NaCa2YO4 [I41/amd] by HSE06 -> computed min. direct gap 5.48 eV
Li3 Sb1 Te3 [P2$_{1}$3] by HSE06 -> computed min. direct gap 1.83 eV, computed band gap in the presence of spin-orbit coupling 1.64 eV
Cu1 Ga1 Ge1 P4 Si1 [I$\bar{4}$] by HSE06 -> computed min. direct gap 1.66 eV, computed band gap in the presence of spin-orbit coupling 1.47 eV
aluminum chromium oxide (Al$_{2}$Cr$_{4}$O$_{9}$) [P$\bar{3}$c1] by HSE06 -> computed min. direct gap 4.78 eV, theoretical density 4.87 g/cm3, decomposition energy ΔE$_{d}$ (compound minus competing phases) 12 meV/atom
silver molybdenum oxide (AgMo$_{3}$O$_{10}$) [P2/c] by r²SCAN+U -> computed min. direct gap 0.68 eV
PaF$_{5}$ (protactinium(V) fluoride) [Cmcm] by HSE06 -> computed min. direct gap 5.87 eV, computed band gap in the presence of spin-orbit coupling 5.64 eV
Ca1 Cs2 F2 H2 [I4/mmm] by HSE06 -> computed min. direct gap 4.59 eV
barium copper selenide (BaCu$_{2}$Se$_{2}$) [I4/mmm] by HSE06 -> computed min. direct gap 1.22 eV, computed band gap in the presence of spin-orbit coupling 1.16 eV; vs lab value: BaCu2Se2 (Pnma): band gap 1.8 eV (powder, 295 K, diffuse reflectance); BaCu2Se2 (Pnma): optical gap 1.8 eV (roughly, at room temperature, by optical transmission and diffuse reflectance, on a polycrystal)
cesium indium telluride (CsIn$_{2}$Te$_{4}$) [C2/m] by HSE06 -> computed min. direct gap 1.61 eV
As2 Ca2 Te1 Zn2 [R$\bar{3}$m] by HSE06+D3 -> computed min. direct gap 1.28 eV, computed band gap in the presence of spin-orbit coupling 1.10 eV, theoretical density 5.10 g/cm3, decomposition energy ΔE$_{d}$ (compound minus competing phases) 18 meV/atom
pyrochlore yttrium digermanate by HSE06 -> computed min. direct gap 5.41 eV, theoretical density 5.97 g/cm3, decomposition energy ΔE$_{d}$ (compound minus competing phases) 11 meV/atom
GdFeO3-type NaPaO$_{3}$ by HSE06 -> computed min. direct gap 5.08 eV, computed band gap in the presence of spin-orbit coupling 4.47 eV
lanthanum aluminum oxide (La$_{3}$AlO$_{6}$) [Cmc2$_{1}$] by HSE06 -> computed min. direct gap 5.87 eV
In2 Li1 Sb1 Te2 [I$\bar{4}$m2] by HSE06 -> computed min. direct gap 1.14 eV, computed band gap in the presence of spin-orbit coupling 0.88 eV
MgMoO4 [P-1] by HSE06 -> computed min. direct gap 5.62 eV; vs lab value: MgMoO4 (C2/m): band gap 4.97 eV (single crystal, optical absorption edge)
strontium iridium oxide (Sr$_{7}$Ir$_{4}$O$_{15}$) [R32] by HSE06 -> computed min. direct gap 1.20 eV